{"formula": "Y2V2O7", "sg": "No. 227", "xc": "r2SCAN+U", "site magnetic moment (max.) [μB]": 0.85, "saturation magnetic polarisation Js [T]": 0.19, "energy change from FM to the most stable non-FM ordering [meV per magnetic atom]": 6}
{"formula": "AuIn16Ge16Te47", "sg": "No. 8", "xc": "r2SCAN+rVV10", "remark": "the magnetic order is undecided", "site magnetic moment (max.) [μB]": 0.08, "saturation magnetic polarisation Js [T]": 0.00}
{"formula": "Ti5Zn2Al", "sg": "No. 139", "xc": "r²SCAN", "remark": "the magnetic order is undecided", "site magnetic moment (max.) [μB]": 0.57, "saturation magnetic polarisation Js [T]": 0.21, "abs(P(EF)) [%]": 1}
{"formula": "Sr7NiRh8Te8O48", "sg": "No. 1", "xc": "HSE", "remark": "the magnetic order is undecided", "site magnetic moment (max.) [μB]": 1.67, "saturation magnetic polarisation Js [T]": 0.12, "energy change from FM to the most stable non-FM ordering [meV per magnetic atom]": 1}
{"formula": "Na2VO3", "sg": "No. 62", "xc": "r²SCAN", "remark": "the magnetic order is undecided", "site magnetic moment (max.) [μB]": 0.72, "saturation magnetic polarisation Js [T]": 0.16, "energy change from FM to the most stable non-FM ordering [meV per magnetic atom]": 0.0}
{"formula": "Gd4Zr3O12", "sg": "No. 2", "xc": "r2SCAN+rVV10", "site magnetic moment (max.) [μB]": 6.84, "saturation magnetic polarisation Js [T]": 0.00, "energy change from FM to the most stable non-FM ordering [meV per magnetic atom]": -3}
{"formula": "NiGa35N36", "sg": "P3m1", "xc": "r²SCAN", "site magnetic moment (max.) [μB]": 1.72, "saturation magnetic polarisation Js [T]": 0.00, "energy change from FM to the most stable non-FM ordering [meV per magnetic atom]": -8}
{"formula": "La18Mn8GaSb36", "sg": "No. 5", "xc": "r²SCAN", "remark": "the magnetic order is undecided", "site magnetic moment (max.) [μB]": 4.13, "saturation magnetic polarisation Js [T]": 0.23, "abs(P(EF)) [%]": 59, "energy change from FM to the most stable non-FM ordering [meV per magnetic atom]": 4}
{"formula": "Ti3Te2", "sg": "No. 139", "xc": "r2SCAN+rVV10", "site magnetic moment (max.) [μB]": 0.94, "saturation magnetic polarisation Js [T]": 0.00, "abs(P(EF)) [%]": 0.00, "energy change from FM to the most stable non-FM ordering [meV per magnetic atom]": -45.8}
{"formula": "Nd5Ir2Bi", "sg": "I4/mcm", "xc": "r²SCAN", "remark": "4f moments left out", "site magnetic moment (max.) [μB]": 0.02, "saturation magnetic polarisation Js [T]": 0.02, "abs(P(EF)) [%]": 8}
{"formula": "β-Mn2V2O7", "sg": "C2/m", "experiment": "Mn2V2O7 (alpha, triclinic, P-1): ordered moment = 5.19 μB (single crystal, for Mn, 4 K, single-crystal neutron diffraction refinement)", "xc": "r2SCAN+U+rVV10", "site magnetic moment (max.) [μB]": 4.11, "saturation magnetic polarisation Js [T]": 0.84, "energy change from FM to the most stable non-FM ordering [meV per magnetic atom]": 1}
{"formula": "Mg4Mo2O9", "sg": "No. 15", "xc": "HSE", "remark": "the magnetic order is undecided", "site magnetic moment (max.) [μB]": 0.46, "saturation magnetic polarisation Js [T]": 0.15, "energy change from FM to the most stable non-FM ordering [meV per magnetic atom]": 0.0}
{"formula": "Nb3VO8", "sg": "No. 65", "xc": "r2SCAN+U", "site magnetic moment (max.) [μB]": 1.94, "saturation magnetic polarisation Js [T]": 0.00, "energy change from FM to the most stable non-FM ordering [meV per magnetic atom]": -32}
{"formula": "TiV2O5", "sg": "C2/c", "xc": "r2SCAN+U", "remark": "the magnetic order is undecided", "site magnetic moment (max.) [μB]": 1.46, "saturation magnetic polarisation Js [T]": 0.55, "energy change from FM to the most stable non-FM ordering [meV per magnetic atom]": 1}
{"formula": "Ba7LuTa16O48", "sg": "No. 8", "xc": "B3LYP", "remark": "the magnetic order is undecided", "site magnetic moment (max.) [μB]": 0.16, "saturation magnetic polarisation Js [T]": 0.01}
{"formula": "ZrFe3Ge2", "sg": "No. 194", "xc": "r²SCAN", "site magnetic moment (max.) [μB]": 2.82, "saturation magnetic polarisation Js [T]": 0.00, "abs(P(EF)) [%]": 0.00, "energy change from FM to the most stable non-FM ordering [meV per magnetic atom]": -51}
{"formula": "LiFeGeO4", "sg": "R3", "xc": "HSE", "remark": "the magnetic order is undecided", "site magnetic moment (max.) [μB]": 3.85, "saturation magnetic polarisation Js [T]": 0.00, "energy change from FM to the most stable non-FM ordering [meV per magnetic atom]": -5}
{"formula": "UBr3F", "sg": "No. 12", "xc": "r2SCAN+rVV10", "remark": "the magnetic order is undecided", "site magnetic moment (max.) [μB]": 1.55, "saturation magnetic polarisation Js [T]": 0.16, "energy change from FM to the most stable non-FM ordering [meV per magnetic atom]": 0.0}
{"formula": "Sc2C", "sg": "R-3m", "xc": "r²SCAN", "remark": "the magnetic order is undecided", "site magnetic moment (max.) [μB]": 0.02, "saturation magnetic polarisation Js [T]": 0.04, "abs(P(EF)) [%]": 37}
{"formula": "LiMg6In8RuF40", "sg": "P-1", "xc": "r²SCAN", "remark": "the magnetic order is undecided", "site magnetic moment (max.) [μB]": 0.64, "saturation magnetic polarisation Js [T]": 0.02, "energy change from FM to the most stable non-FM ordering [meV per magnetic atom]": 0.0}
{"formula": "Ti2NbO5", "sg": "No. 12", "xc": "r²SCAN", "site magnetic moment (max.) [μB]": 0.38, "saturation magnetic polarisation Js [T]": 0.00, "abs(P(EF)) [%]": 0.00}
{"formula": "TiCuSn", "sg": "No. 186", "xc": "r²SCAN", "remark": "the magnetic order is undecided", "site magnetic moment (max.) [μB]": 0.41, "saturation magnetic polarisation Js [T]": 0.00, "abs(P(EF)) [%]": 0.00, "energy change from FM to the most stable non-FM ordering [meV per magnetic atom]": -2}
{"formula": "Ni2MnTe3", "sg": "No. 194", "xc": "r2SCAN+rVV10", "site magnetic moment (max.) [μB]": 4.18, "saturation magnetic polarisation Js [T]": 0.00, "abs(P(EF)) [%]": 0.00, "energy change from FM to the most stable non-FM ordering [meV per magnetic atom]": -45}
{"formula": "Cs8K8Pb15AuCl48", "sg": "No. 1", "xc": "r2SCAN+rVV10", "remark": "the magnetic order is undecided", "site magnetic moment (max.) [μB]": 0.43, "saturation magnetic polarisation Js [T]": 0.00, "energy change from FM to the most stable non-FM ordering [meV per magnetic atom]": -1}